Simulation summary

At the DFT (r2SCAN) level, niobium nickel germanide (NbNiGe) in Pnma shows a density of 8.78 g/cm³, an energy above competing phases of -99 meV/atom, a cohesive energy of 5.52 eV/atom and a states at Fermi level of 0.55 per eV per atom.

According to DFT (r2SCAN), lithium vanadium fluoride (LiVF<sub>3</sub>) in R32 has a formation energy of -3.06 eV/atom.

According to DFT (r2SCAN), V<sub>3</sub>CrAsSe<sub>3</sub> in Pm has a magnetic moment of 0.00 μB/atom.

According to r²SCAN with spin-orbit coupling in second variation, potassium manganese tungsten fluoride (KMnWF<sub>6</sub>) in Pmmm has an anisotropy constant K in r2SCAN of 8.44 MJ/m³, an anisotropy energy per magnetic atom in r2SCAN of 3.844 meV and an orbital moment of the most magnetic atom in r2SCAN of -0.001 μB.

At the DFT (r2SCAN) level, ZnP<sub>2</sub>O<sub>6</sub> in I-42m shows a computed band gap of 5.87 eV.

According to r²SCAN+U, potassium sodium manganese fluoride (KNa<sub>2</sub>MnF<sub>6</sub>) in P-1 has a magnetic moment of 0.00 μB/atom.

According to DFT (r2SCAN), titanium copper arsenide (Ti<sub>3</sub>Cu<sub>2</sub>As<sub>4</sub>) in R-3m has a formation energy of -0.65 eV/atom.

According to DFT (r2SCAN), AlVO4 in P21/c has a density of 2.35 g/cm³ and a cohesive energy of 6.09 eV/atom.

According to PBEsol with independent particles and HSE06's gap, where absorption reaches 1 per μm, barium holmium oxide (Ba<sub>3</sub>Ho<sub>4</sub>O<sub>9</sub>) in R32 (gap: HSE06, wavelength: 589, thickness: 500) has a photon energy at which absorption reaches 1 per μm of 4.93 eV.

At the r²SCAN+rVV10 level, sodium strontium phosphide (NaSrP) in F-43m shows a formation energy of -0.97 eV/atom.

At the DFT (r2SCAN) level, scandium nickel phosphide (ScNi<sub>2</sub>P<sub>2</sub>) in I4/mmm shows a shear modulus of 84 GPa and a Young's modulus of 216 GPa.

According to DFT (r2SCAN), cesium vanadium nitride (CsVN<sub>2</sub>) in Fd-3m has a density of 4.89 g/cm³, an energy above competing phases of -200 meV/atom and a cohesive energy of 4.69 eV/atom.

At the DFT (r2SCAN) level, thallium magnesium vanadium oxide (TlMgVO<sub>4</sub>) in R3 shows a formation energy of -2.36 eV/atom.

According to DFT (r2SCAN), Ta<sub>2</sub>Nb<sub>3</sub>Os<sub>4</sub> intermetallic in I4/mmm has a volume of 16.4 Å³/atom.

According to r²SCAN+rVV10, harmonic, PaTaO5 in C2/c has a lowest optical phonon at Γ (negative if imaginary) by r2SCAN of 74 cm⁻¹, a highest phonon at Γ without the LO shift by r2SCAN of 932 cm⁻¹, a lowest phonon among the waves that double the cell (negative if imaginary) by r2SCAN of 36 cm⁻¹, a most imaginary phonon (negative, or 0 if there is none) by r2SCAN of 0 cm⁻¹, a top of the phonon spectrum by r2SCAN of 932 cm⁻¹ and a mean phonon frequency by r2SCAN of 328 cm⁻¹.

According to r²SCAN+rVV10, iron hafnium telluride (FeHfTe) in P-3m1 has a density of 8.55 g/cm³, an energy above competing phases of 207 meV/atom, a cohesive energy of 5.12 eV/atom and a states at Fermi level of 0.31 per eV per atom.

According to DFT (r2SCAN), La<sub>4</sub>Y<sub>8</sub>Pd<sub>2</sub>In<sub>3</sub> intermetallic in I4/mmm has a density of 5.94 g/cm³, an energy above competing phases of 45 meV/atom, a cohesive energy of 4.22 eV/atom and a states at Fermi level of 0.70 per eV per atom.

At the DFT (r2SCAN) level, Ce2W9O27 in R-3 (remark: the magnetic order is undecided) shows a largest atomic moment of 0.90 μB, a magnetisation of 0.04 T, a size of the spin polarisation at Fermi level of 4 % and a lead of parallel spins over the best other order of 2 meV per magnetic atom.

According to G0W0@HSE06, FeCrF6 in R-3 (start: HSE06) has a band gap by G0W0 from HSE06 of 5.98 eV, a least direct gap within one spin by G0W0 from HSE06 of 5.99 eV, a splitting of the conduction edge between the spins by G0W0 from HSE06 of 2.37 eV and a splitting of the valence edge between the spins by G0W0 from HSE06 of 1.69 eV.

According to DFT (r2SCAN), YCo3H2 in R-3m has a computed band gap of 0.00 eV.

According to r²SCAN0, cesium lithium aluminum fluoride (Cs<sub>2</sub>LiAl<sub>3</sub>F<sub>12</sub>) in R-3m has a volume of 13.4 Å³/atom. As measured, it has a volume of 13.71 Å³/atom (diffraction).

At the DFT (r2SCAN) level, copper manganese indium telluride (CuMnInTe<sub>3</sub>) in Cc shows a volume of 30.7 Å³/atom.

According to hybrid DFT (HSE06), LiBPO4F in P21 has a computed least direct gap of 8.77 eV.

At the hybrid DFT (HSE06) level, calcium copper nitride (CaCuN) in P4<sub>2</sub>/mmc shows a computed band gap of 1.38 eV.